* α-cristobalite silica, Fe substituting for Si, 12.5% Fe doping: DSH (remark: doubtful) calculated largest gap near EF 5.260 eV [measured: undoped SiO2 (quartz, P3121): band gap = 9.0 eV (approximate)]
* monoclinic Sn₂Ge₂SSe₇ (Pm, No. 6): r²SCANh calculated largest gap near EF 0.802 eV, calculated energy gap between occupied and unoccupied states 0.802 eV
* monoclinic Li₂SnS₃ (C2/c, No. 15), neutral Sn antisite on the S site (site 2 of 3), supercell of 24 atoms: HSE calculated largest gap near EF 0.945 eV, calculated energy gap between occupied and unoccupied states 0.945 eV [measured: undoped Li2SnS3 (monoclinic, C2/c): band gap = 2.38 eV]
* orthorhombic MgZnO₂ (Pmm2, No. 25), Ag substituting for Zn (site 2 of 3), 1-in-8 replacement: DD-RSH-CAM calculated largest gap near EF 1.877 eV, total spin moment ms of the cell 1 Bohr magnetons, maximum spin magnetic moment on a single atom 0.342 Bohr magnetons [measured: MgZnO2 (alloy, P63mc): band gap = 4.5 eV (film)]
* wurtzite CdTe (P63mc), Ge substituting for Te, 1 in 18: SOGGA calculated largest gap near EF 0.367 eV, calculated energy gap between occupied and unoccupied states 0.000 eV [measured: CdTe (wurtzite, P63mc): band gap = 1.53 eV (nanostructure, micro-photoluminescence)]
* rhombohedral Ag₃AuSe₂ (R32, No. 155), Cd substituting for Ag, 1-in-12 replacement: HSE calculated largest gap near EF 0.359 eV, calculated energy gap between occupied and unoccupied states 0.000 eV [measured: undoped Ag3AuSe2 (I4132): band gap = 0.9 eV (powder, diffuse reflectance)]
* orthorhombic Li₂TaNbO₆ (Pmm2, No. 25), neutral Nb antisite on the Ta site, supercell of 40 atoms: r²SCAN50 calculated largest gap near EF 6.721 eV, calculated energy gap between occupied and unoccupied states 6.721 eV
* monoclinic In₄GaAl₃P₈ (Cm, No. 8), neutral In-site vacancy (site 3 of 3), supercell of 32 atoms: LDA (remark: doubtful: the moment doesn't fit the electron count, so bands are partly filled on this k-mesh) calculated largest gap near EF 0.421 eV, calculated energy gap between occupied and unoccupied states 0.000 eV
* monoclinic Ga₂SSe₂ (Cc, No. 9), neutral Se-site vacancy (site 1 of 2), supercell of 30 atoms: HSE calculated largest gap near EF 2.342 eV, calculated energy gap between occupied and unoccupied states 2.342 eV
* InSbSSe₂, neutral Se antisite on the In site in a sheet, supercell of 35 atoms: SCAN+rVV10 calculated largest gap near EF 0.622 eV, calculated energy gap between occupied and unoccupied states 0.622 eV
* two-layer pseudowollastonite (calcium metasilicate) (C2/c, No. 15), Hf substituting for Ca (site 2 of 2), 1-in-6 replacement: HSE calculated largest gap near EF 5.134 eV, calculated energy gap between occupied and unoccupied states 0.943 eV, total spin moment ms of the cell 2 Bohr magnetons
* monoclinic Y₃Sc₂InN₆ (P2/m, No. 10): r²SCAN+D3(BJ)-ATM calculated largest gap near EF 0.826 eV, calculated energy gap between occupied and unoccupied states 0.826 eV
* rhombohedral MgHgO₂ (R3̄m, No. 166): BEEF-vdW calculated largest gap near EF 2.089 eV, calculated energy gap between occupied and unoccupied states 2.089 eV
* trigonal MgHg₂Zn₅S₈ (P3m1, No. 156): GGA-PBEsol calculated largest gap near EF 0.688 eV, calculated energy gap between occupied and unoccupied states 0.688 eV
* Ruddlesden–Popper Sr₃Ti₂O₇ (I4/mmm, No. 139), Ni substituting for Ti, 1-in-4 replacement: HSE (remark: doubtful) calculated largest gap near EF 1.631 eV [measured: undoped Sr3Ti2O7 (I4/mmm): band gap = 3.14 eV (powder, UV-visible diffuse reflectance)]
* trirutile nickel tantalate, Fe substituting for Ni, 1-in-4 replacement: HISS (remark: doubtful) calculated largest gap near EF 2.941 eV